PBEsol, at 300 K with vibrations run on tetragonal B4Co4Gd (P42/nmc) finished: mean atomic volume at T = 300 K from the PBEsol functional with lattice vibrations = 9.59 Å^3/atom
PBEsol, at 300 K with vibrations run on LaI (P63/mmc) finished: mean atomic volume at T = 300 K from the PBEsol functional with lattice vibrations = 31.73 Å^3/atom; vs experiment: volume = 32.46 Å³/atom (diffraction)
PBEsol, at 300 K with vibrations run on SrGd2B2N4 (Immm) finished: mean atomic volume at T = 300 K from the PBEsol functional with lattice vibrations = 12.89 Å^3/atom
PBEsol, at 300 K with vibrations run on tetragonal DyNaPb2 (P4/mmm) finished: mean atomic volume at T = 300 K from the PBEsol functional with lattice vibrations = 28.19 Å^3/atom
PBEsol, at 300 K with vibrations run on tetragonal Ga3P2Si5 (I-4m2) finished: mean atomic volume at T = 300 K from the PBEsol functional with lattice vibrations = 20.51 Å^3/atom
PBEsol, at 300 K with vibrations run on LuPO4 (Cmcm) finished: mean atomic volume at T = 300 K from the PBEsol functional with lattice vibrations = 11.64 Å^3/atom; vs experiment: LuPO4 (I41/amd): volume = 11.40 Å³/atom (diffraction)
PBEsol, at 300 K with vibrations run on NdP (Fm-3m) finished: mean atomic volume at T = 300 K from the PBEsol functional with lattice vibrations = 24.86 Å^3/atom; vs experiment: volume = 24.72 Å³/atom (diffraction)
PBEsol, at 300 K with vibrations run on AcNbO4 (I41/a) finished: mean atomic volume at T = 300 K from the PBEsol functional with lattice vibrations = 15.05 Å^3/atom
PBEsol, at 300 K with vibrations run on cubic InLuNi2 (Fm-3m) finished: mean atomic volume at T = 300 K from the PBEsol functional with lattice vibrations = 16.00 Å^3/atom